Lattice constant a: theory against experiment

In2Bi (P63/mmc): expt.: 5.496 Å (C7); 5.473 Å (hexagonal, single crystal, 150 K, single-crystal X-ray diffraction) | calculated: DFT-PBEsol 5.403 Å; DFT (LDA) 5.406 Å; DFT-PBE 5.499 Å
CsCdF3 (Pm-3m): expt.: 4.465 Å (cubic perovskite); 4.467 Å (cubic perovskite, 300 K, synchrotron powder x-ray diffraction) | calculated: DFT (LDA) 4.376 Å
zircon-type YAsO4: expt.: 7.046 Å (single crystal, single-crystal X-ray diffraction); 7.044 Å (zircon); 7.039 Å (chernovite, single crystal) | calculated: DFT (LDA) 6.977 Å; BLYP 7.204 Å; PBE0 7.067 Å; DFT-PBEsol 7.064 Å; DFT-HSE06 7.062 Å
grossular garnet Ca3Al2Si3O12: expt.: 11.847 Å (293 K, diffraction) | calculated: DFT-HSE06 11.85 Å; r2SCAN+rVV10 11.82 Å; DFT-r2SCAN 11.84 Å; PBE0 11.85 Å; DFT-PBE 11.96 Å
Ca2AsI (R-3m): expt.: 4.397 Å (diffraction) | calculated: DFT-r2SCAN 4.383 Å; DFT-HSE06 4.395 Å; DFT-PBEsol 4.334 Å
NbRh3 (Pm-3m): expt.: 3.865 Å (L1_2) | calculated: PBE0 3.847 Å; DFT-HSE06 3.844 Å; DFT-PBEsol 3.845 Å; r2SCAN+D3 3.849 Å; DFT-PBE 3.891 Å
PrO2 (Fm-3m): expt.: 5.392 Å (fluorite, 298 K); 5.393 Å (fluorite, powder, diffraction) | calculated: DFT-PBE 5.721 Å
Th2Au (I4/mcm): expt.: 7.42 Å (CuAl2 type); 7.462 Å (C16) | calculated: DFT-r2SCAN 7.47 Å
perovskite RbCaH3: expt.: 4.547 Å (cubic perovskite, 298 K, XRD) | calculated: DFT-HSE06 4.529 Å; DFT-r2SCAN 4.515 Å
NdBi2O4Cl (P4/mmm): expt.: 3.908 Å (diffraction) | calculated: DFT-PBEsol 3.899 Å
FeAg3C6N6 (P-31m): expt.: 7.028 Å (295 K, powder X-ray diffraction); 7.008 Å (x-ray powder diffraction) | calculated: DFT-PBEsol 6.649 Å
rock-salt ZrN (Fm-3m): expt.: 4.57 Å (face-centred cubic, powder, X-ray diffraction); 4.577 Å (fcc); 4.6 Å (fcc) | calculated: DFT-r2SCAN 4.588 Å; DFT (LDA) 4.531 Å; DFT-HSE06 4.561 Å; PBE0 4.562 Å; DFT-PBEsol 4.552 Å
double perovskite Ba2CoWO6: expt.: 8.108 Å (diffraction); 8.103 Å (diffraction) | calculated: DFT-PBE 8.154 Å; DFT-HSE06 8.107 Å; DFT-PBEsol 8.021 Å; r2SCAN+rVV10 8.07 Å; DFT-r2SCAN 8.089 Å
KNaLaNbO5 (P4/nmm): expt.: 5.814 Å (diffraction); 5.803 Å (295 K, powder XRD) | calculated: DFT-HSE06 5.791 Å; DFT-r2SCAN 5.796 Å
KPrTe4 (P4/nbm): expt.: 6.919 Å | calculated: DFT-PBEsol 6.792 Å
LaFe2P2 (I4/mmm): expt.: 3.838 Å (295 K) | calculated: DFT-PBEsol 3.785 Å; DFT-PBE 3.817 Å